According to r²SCAN+D3(BJ), Al$_{2}$PAs [R3m, rhombohedral] has a bulk modulus of 85 GPa.

According to r²SCAN, m-zirconia has a calculated smallest direct gap of 4.186 eV. As measured, it has a smallest direct gap of 5.3 eV (monoclinic, electron energy loss spectroscopy).

According to rev-vdW-DF2, Ge$_{3}$SO$_{6}$ [P2$_{1}$/m, monoclinic] has a crystallographic density D$_{x}$ of 4.101 g cm⁻³, an average nearest-neighbor distance of 1.724 Å, an a of 6.675 Å, a cell length b of 5.478 Å, a c of 8.009 Å and a β angle of the conventional unit cell of 106.9 degrees.

At the r²SCAN level, SnSi$_{5}$C$_{6}$ [C2, monoclinic] (+2.4% biaxial strain in the (100) plane) shows a directional harmonic mean hole mass ⟨1/m$_{h}$*⟩⁻¹ of 0.488 m0, a strain energy of 19.96 meV atom⁻¹ and an average in-plane stress (tensile positive) of 11.62 GPa.

At the revTPSS level, CoPdSi$_{4}$ [P4/mmm, tetragonal] (remark: doubtful: it includes the strain energy of another functional's geometry) shows a formation energy from the elements of -0.41 eV/atom.

At the PET-OMat-S (machine-learned potential) level, Ti$_{6}$BSn$_{2}$ [P$\bar{6}$2m, hexagonal] shows a lowest zone-centre optic mode frequency (negative when imaginary) of 111.5 1/cm.

At the Stillinger-Weber (force field) level, wurtzite ZnS [P63mc] shows an average volume per atom of 19.8 Å³/atom. Measurements on it find a volume of 19.81 Å³/atom (diffraction).

According to SevenNet-l3i5 (machine-learned potential), MgCdZn2O4 [P3m1] has an average volume per atom of 13.4 Å³/atom.

According to GGA-PBEsol, VCo$_{2}$NiSi$_{2}$ [P2$_{1}$/m, monoclinic] (+1% uniaxial strain along [001]) has an a of 5.500 Å, a cell length b of 3.537 Å, a c of 6.941 Å, a crystallographic density D$_{x}$ of 6.978 g cm⁻³, an average nearest-neighbor distance of 2.291 Å and a d$_{min}$(Co–first shell) of 2.207 Å.

At the GGA-PBEsol level, CdGeO3 [R-3c] (+2% biaxial strain in the (0001) plane, other dimensions held) (remark: without LO-TO splitting) shows a highest-frequency Γ mode without LO–TO splitting of 664 1/cm.

According to revPBE, NiPd [Pm$\bar{3}$m, cubic] has a D(E) averaged from about 0.2 eV below to about 0.2 eV above E$_{F}$ of 1.460 states/eV per atom, a Fermi velocity averaged over the Fermi surface of 2.816 10⁵ m/s, a spin polarisation in the vicinity of the Fermi level of -76.67 % and a largest on-site spin moment of 0.856 μ_B.

According to SevenNet-l3i5 (machine-learned potential), Fe$_{2}$IrNi [P2/m, monoclinic] (remark: not the ground state) has an average volume per atom of 12.0 Å³/atom.

At the MACE-MPA-0 (machine-learned potential) level, MgCd$_{2}$S$_{2}$Se [P3m1, trigonal] (remark: without LO-TO splitting) shows a highest-frequency Γ mode without LO–TO splitting of 326 1/cm.

At the AM05 level, molybdenum ditelluride (MoTe$_{2}$) [Pa$\bar{3}$, cubic] shows an average volume per atom of 24.5 Å³/atom. As measured, MoTe2 (P63/mmc) has a volume of 24.96 Å³/atom (diffraction).

At the PET-OMAD-S+D3(BJ) (machine-learned potential) level, Sn$_{3}$S$_{5}$Se [P3m1, trigonal] (+2% uniaxial strain along [11-20]) shows a strain energy of 2.679 meV atom⁻¹ and a uniaxial stress (tension positive) of 1.960 GPa.

At the HSE03 level, BaCaTi$_{2}$O$_{6}$ [I$\bar{4}$2m, tetragonal] (+1.2% biaxial strain in the (100) plane) shows a calculated smallest direct gap of 3.244 eV.

According to HSE, cubic perovskite SRO (at 2.5 GPa) has a net spin moment of 0.40 Bohr magnetons per atom. Experimentally, SrRuO3 (Pnma) at ambient pressure has a saturation moment per atom of 0.32 μB.

At the GGA-PBEsol level, MgZn$_{4}$O$_{5}$ [P6$_{3}$mc, hexagonal] shows an average volume per atom of 11.9 Å³/atom.

According to GGA-PBE, TaNbV$_{2}$O$_{10}$ [Amm2, orthorhombic] (remark: doubtful) has a CBM effective mass of 1.15 m0.

At the GGA-PBEsol level, LiLaVAs$_{2}$ [Pmmm, orthorhombic] (+3.6% biaxial strain in the (100) plane) shows an average volume per atom of 20.1 Å³/atom.

At the GW (G0W0 from PBE) level, SnSi$_{4}$C$_{5}$ [P3m1, trigonal] shows a calculated smallest direct gap of 3.246 eV.

At the WC level, Si [Ia-3] (at 3 GPa) shows a lowest zone-centre optic mode frequency (negative when imaginary) of 143.9 1/cm.

According to r²SCAN, Zn4S3Se [P3m1] has a formation energy from the elements of -0.95 eV/atom.

At the MACE-MPA-0 (machine-learned potential) level, AgGaSeTe [Cc, monoclinic] (-2.4% biaxial strain in the (001) plane) shows a strain energy of 4.354 meV atom⁻¹ and an average in-plane stress (tensile positive) of -1.050 GPa.